First-principles data

Crystal & Symmetry & System & experiment & Method & Remark & ΔH$_f$ [eV atom⁻¹] \\
\hline
orthorhombic dicobalt silicide & - & spins ferromagnetic & Co2Si (Pnma): formation enthalpy -27.6 kcal/mol (298 K, listed as formation energy) & DFT-r2SCAN & doubtful: it includes the strain energy of another functional's geometry & -0.33 \\
rhombohedral La1 Mg2 O6 Ta1 & R-3, no. 148 & - & - & DFT-PBE & - & -2.92 \\
hexagonal Eu1 Li4 Lu3 Sn4 & P6$_3$mc, no. 186 & - & - & PBE+U & - & -0.56 \\
orthorhombic O1 Sr1 Te1 Zn1 & Cmcm, no. 63 & - & - & DFT-PBE & - & -1.50 \\
monoclinic Mg1 Pb4 S3 Se2 & Cm, no. 8 & - & - & DFT (LDA) & doubtful: it includes the strain energy of another functional's geometry & -0.69 \\
rhombohedral S3 Sn1 Zn1 & R3c, no. 161 & - & - & PBE+D3(BJ) & - & -0.53 \\
tetragonal O6 Pb1 Sr1 Ti2 & P4mm, no. 99 & - & - & SevenNet-l3i5+D3(BJ) (machine-learned potential) & - & -2.80 \\
tetragonal PbHfO$_3$ (lead hafnium oxide) & P4mm, no. 99 & - & - & rSCAN & doubtful: it includes the strain energy of another functional's geometry & -2.89 \\
Sr2ZrTiO6 & P4/mmm & - & - & DFT-r2SCAN & doubtful: it includes the strain energy of another functional's geometry & -3.51 \\
tetragonal In1 K1 La1 O6 Ta1 & P4mm, no. 99 & - & - & DFT (LDA) & doubtful: it includes the strain energy of another functional's geometry & -2.87 \\
ScAlO3 & R3c & - & - & MS2 & doubtful: it includes the strain energy of another functional's geometry & -3.45 \\
monoclinic ordered HgS$_{0.5}$Te$_{0.5}$ & Cm, no. 8 & - & - & DFT-PBEsol & - & -0.13 \\
trigonal ordered Si$_{0.0625}$Ge$_{0.9375}$ & P3m1, no. 156 & - & - & DFT (LDA) & - & 0.01 \\
ZrPtSe4 & P-3m1 & - & - & PBE+D3(BJ) & - & -0.86 \\
orthorhombic B2 P3 Sb1 & Cmcm, no. 63 & - & - & MACE-MPA-0 (machine-learned potential) & doubtful: it includes the strain energy of another functional's geometry & 0.26 \\
Li2Gd2Si3 & Cmcm & - & - & PBE+U & - & -0.60 \\
W2SeO9 & P4/mmm & - & - & TPSS & doubtful: it includes the strain energy of another functional's geometry & -1.30 \\
hexagonal Ba3 Se1 Te2 & P-6m2, no. 187 & - & - & DFT-PBEsol & - & -1.78 \\
monoclinic Bi2 C1 S1 & Cm, no. 8 & - & - & AM05 & doubtful: it includes the strain energy of another functional's geometry & 0.64 \\
hexagonal TiS (titanium(II) sulfide) & P-6m2, no. 187 & - & TiS (P63/mmc): formation enthalpy -65 kcal/mol (298 K) & DFT-PBE & doubtful: it includes the strain energy of another functional's geometry & -1.48 \\
cubic Co2 Fe1 Si1 & Fm-3m, no. 225 & - & formation enthalpy -154 kJ/mol (powder, 298 K, high-temperature direct synthesis calorimetry) & DFT-PBE & - & -0.36 \\
monoclinic ordered Al$_{0.5}$Sc$_{0.5}$N & C2/m, no. 12 & - & - & PET-MAD-S 1.6+D3(BJ) (machine-learned potential) & - & -1.83 \\
TaNb3 & Pm-3n & - & - & TPSS & - & 0.08 \\
tetragonal ordered Sn$_{0.5}$Si$_{0.5}$Se$_2$ & I-4, no. 82 & - & - & DFT-r2SCAN & - & -0.46 \\